Simulation summary

Compound; Space group; Case; measured; Functional; Remark; Result
Pb6SSe3Te2; P3m1; S_Se[0] (site 1 of 3), calculated in a cell of 48 atoms; -; HSE06@PBE; -; "calculated maximum bandgap in the neighbourhood of the Fermi energy 0.661 eV; calculated E_LUMO − E_HOMO 0.661 eV"
Ga4MgO8Zn; F-43m; V_Ga[0], calculated in a cell of 28 atoms; undoped Zn0.5Mg0.5Ga2O4 (alloy, spinel, Fd-3m): optical gap = 4.75 eV (single crystal, optical absorption); DFT (PBE); -; "calculated maximum bandgap in the neighbourhood of the Fermi energy 2.091 eV; calculated E_LUMO − E_HOMO 0.000 eV"
NbOCl3 (niobium(V) oxychloride); P-421m; N_O, 25% N substitution; -; r²SCAN+D3(BJ); doubtful; calculated maximum bandgap in the neighbourhood of the Fermi energy 1.188 eV
CdHgSe2Te2Zn2; Pm; Sb_Zn (site 1 of 2), 25% Sb substitution; -; PBE+D3(BJ); -; "calculated maximum bandgap in the neighbourhood of the Fermi energy 0.331 eV; calculated E_LUMO − E_HOMO 0.000 eV"
Sb4S3Se3; P21/m; -; Sb4S3Se3 (alloy, Pnma): band gap = 1.33 eV (nanostructure, optical absorption); r²SCAN+D3(BJ); -; "calculated maximum bandgap in the neighbourhood of the Fermi energy 1.002 eV; calculated E_LUMO − E_HOMO 1.002 eV"
Ge2SeSnTe2; P3m1; Sb_Te (3-fold site), 1 in every 8 substituted; -; DFT (PBE); -; "calculated maximum bandgap in the neighbourhood of the Fermi energy 0.348 eV; calculated E_LUMO − E_HOMO 0.000 eV"
AlBi3O6; R3; Pb_Bi (site 3 of 3), 1 in every 9 substituted; -; DFT-LDA; -; "calculated maximum bandgap in the neighbourhood of the Fermi energy 2.316 eV; calculated E_LUMO − E_HOMO 0.000 eV"
Ni3Zn2O8; P63mc; -; -; hybrid DFT (HSE06); -; "calculated maximum bandgap in the neighbourhood of the Fermi energy 1.762 eV; calculated E_LUMO − E_HOMO 1.762 eV"
Ga4PAs3; I-42m; neutral Ga-on-As antisite (site 1 of 2), 32-atom cell; Ga4PAs3 (alloy, F-43m): band gap = 1.72 eV (film, photoluminescence); DFT (r2SCAN); -; "calculated maximum bandgap in the neighbourhood of the Fermi energy 0.411 eV; calculated E_LUMO − E_HOMO 0.000 eV"
Ba2HfO6Zr; P4/mmm; Ca_Ba, 1 in every 6 substituted; -; PW91; -; "calculated maximum bandgap in the neighbourhood of the Fermi energy 3.362 eV; calculated E_LUMO − E_HOMO 3.362 eV"
Al2GaInO6; R3; Mg_Al (site 2 of 2), 1 in every 8 substituted; -; DFT (PBE); -; "calculated maximum bandgap in the neighbourhood of the Fermi energy 2.955 eV; calculated E_LUMO − E_HOMO 0.000 eV"
Hf3N8Zr3; Imm2; -; -; BLYP; -; "calculated maximum bandgap in the neighbourhood of the Fermi energy 0.757 eV; calculated E_LUMO − E_HOMO 0.757 eV"